NaNiGa2Al4 (P4/mmm) | DFT (r2SCAN) | shear modulus: 42 GPa | Young's modulus: 106 GPa
CaNd<sub>3</sub>Te<sub>4</sub> (#221) | DFT (r2SCAN) | contrast of the reflectance between polarisations at 555 nm: 0 points
NaCuSb<sub>2</sub> (#33), temperature: 900, bands: hse06, carriers: electrons, doping: 19 | perturbation theory (r2SCAN) | electronic permittivity, as AMSET was given it: 17.8
BaSr<sub>3</sub>Ti<sub>4</sub>O<sub>12</sub> (#107) | an optimally tuned hybrid with spin-orbit coupling | computed band gap: 3.65 eV; vs measured: Ba0.25Sr0.75TiO3 (alloy, Pm-3m): band gap 3.4 eV (film, UV-vis spectrophotometry)
Ru<sub>2</sub>NbIn (#225) | r2SCAN+rVV10 | density: 10.77 g/cm³ | energy above competing phases: -109 meV/atom | cohesive energy: 6.08 eV/atom
Sc<sub>2</sub>AsSe (#123) | DFT (r2SCAN) | volume: 20.4 Å³/atom
(2 2 1)-oriented Ti<sub>3</sub>GaC<sub>4</sub> surface (#221) | DFT (r2SCAN) | surface energy: 1.37 J/m2
La<sub>6</sub>RhO<sub>12</sub> (#148) | Boltzmann equation in the hybrid HSE06 (remark: without scattering by spins) | ratio of the best direction's lattice thermal conductivity to the worst's at 300 K by the Boltzmann equation in HSE06: 1.23 | lattice thermal conductivity in its worst direction at 300 K by the Boltzmann equation in HSE06: 2.26 W/(m K) | mean lattice thermal conductivity in HSE06 at 300 K: 2.43 W/(m K)
LaY<sub>4</sub>Te<sub>6</sub> (#63) | r2SCAN+rVV10 | net moment: 0.00 μB/atom
BaSnGe (Pnma) | hybrid DFT (HSE06) | computed least direct gap: 0.82 eV | computed band gap with spin-orbit coupling: 0.58 eV
AgCdInSiP<sub>2</sub>S<sub>2</sub> (#113) | r2SCAN with the gap of HSE06, with independent particles | film's extinction coefficient k at 633 nm: 0.00 | film's refractive index n at 633 nm: 2.90
CaBeGe (#129) | DFT (r2SCAN) | shear modulus: 48 GPa | Young's modulus: 115 GPa
ordered Hf<sub>0.25</sub>Ti<sub>0.75</sub>Nb (#115) | DFT-PBEsol | net moment: 0.00 μB/atom
KNa5V2O2S6 (Pna21) | DFT-PBEsol | density: 2.28 g/cm³ | energy above competing phases: 11 meV/atom
LiAlSiS<sub>4</sub> (#82) | r2SCAN+rVV10 | bulk modulus: 39 GPa
(1 1 0)-oriented ordered MnGe<sub>0.5</sub>Si<sub>0.5</sub> surface (#4) | DFT (r2SCAN) | surface energy: 1.29 J/m2